Within PBEsol, Zr3Mo2N5 (space group R-3m) is found to have a V/N of 11.0 Å³/atom.
monoclinic HgZn7Te8 (mercury zinc telluride) (space group Pm) (biaxial ε∥ = -1.5%, (010) plane) was studied in PET-OMat-S+D3(BJ) (machine-learned potential), where its strain-induced change in total energy equals 3.582 meV per atom and its average in-plane stress (tensile positive) equals -1.310 GPa.
Within PBEsol, monoclinic Ba2BiTaO6 (biaxial ε∥ = -0.5%, (100) plane) is found to have a largest Bi–ligand distance in the first coordination shell of 2.350 Å and an out-of-plane strain normal to (100) of 0.338 %.
orthorhombic LiC (lithium carbide) (space group Immm) (+3% biaxial (010) strain at constant perpendicular cell length) was studied in PBEsol (remark: without LO-TO splitting), where its ω_max(Γ) equals 1883 cm⁻¹. As measured, unstrained LiC (Immm) has a highest zone-centre phonon of 1872 cm⁻¹ (powder, Raman at room temperature).
Within PBE, hexagonal CrSi2 (chromium silicide) (space group P6422) (ε_[0001] = +1.2%, uniaxial) is found to have a reciprocal of the direction-averaged inverse hole effective mass of 1.115 mₑ, a strain-induced change in total energy of 1.817 meV per atom and a σ (uniaxial, tension positive) of 4.182 GPa. In experiments on unstrained CrSi2 (C40, P6222), the hole mass is 3.2 m_e (density-of-states).
wurtzite AlAs (space group P63mc) (+3% biaxial strain in the (0001) plane, other dimensions held) was studied in PBE+D2, where its strain-induced change in total energy equals 21.40 meV per atom and its average in-plane stress (tensile positive) equals 4.761 GPa.
In4Ga4S3Se5 (space group P3m1) was studied in PBE+D3(BJ), where its V/N equals 25.7 Å³/atom.
hexagonal TaCrAlC (tantalum chromium aluminum carbide) (space group P63mc) was studied in PET-OMat-S (machine-learned potential), where its second-order elastic constant C44 equals 124.5 GPa, its Poisson's ratio (Voigt–Reuss–Hill average) equals 0.226, its vL (polycrystal) equals 5.905 km s⁻¹, its transverse sound velocity vt of the polycrystalline aggregate equals 3.514 km s⁻¹ and its θD from the mean sound velocity equals 492.1 K.
Within PBEsol, BaSrHfZrO6 (space group P42/mmc) is found to have a crystallographic density Dx of 6.892 g cm⁻³, a nearest-neighbor distance averaged over all atoms of 2.236 Å, an a-axis lattice constant of 5.861 Å and a lattice constant c of 8.284 Å.
tetragonal CsNaPb2Br6 (cesium sodium lead bromide) (space group P4/mmm) was studied in PBEsol, where its calculated band-gap energy equals 1.47 eV.
tetragonal CrMoC2 (chromium molybdenum carbide) (space group P4/mmm) was studied in LDA, where its density of states within about 0.2 eV of the Fermi energy equals 0.749 states/eV per atom, its average Fermi velocity equals 3.036 10⁵ m/s, its spin polarization ratio near the Fermi energy equals 32.26 % and its largest on-site spin moment equals 1.409 μ_B.
Pb2STe (space group R-3m) was studied in LDA, where its V/N equals 28.3 Å³/atom.
Within LDA, Mo2SSe3 (space group P3m1) (remark: doubtful: it includes the strain energy of another functional's geometry) is found to have an E_f of -0.82 eV per atom.
Within PBE0@PBE, triclinic Na4GeO4 (space group P-1) is found to have a calculated Eg^dir of 5.459 eV.
hexagonal TaMo3S8 (tantalum molybdenum sulfide) (space group P-6m2) (biaxial ε∥ = -1.5%, (0001) plane) was studied in GFN1-xTB (tight binding) (remark: doubtful: it relaxed to a cell whose proportions differ from the given one's by over 8%), where its density of states within about 0.4 eV of the Fermi energy equals 0.209 states/eV per atom, its strain-induced change in total energy equals 4.701 meV per atom and its average in-plane stress (tensile positive) equals -3.024 GPa.
Li2LaGa (space group Fm-3m) was studied in RPBE+D3, where its V/N equals 21.1 Å³/atom.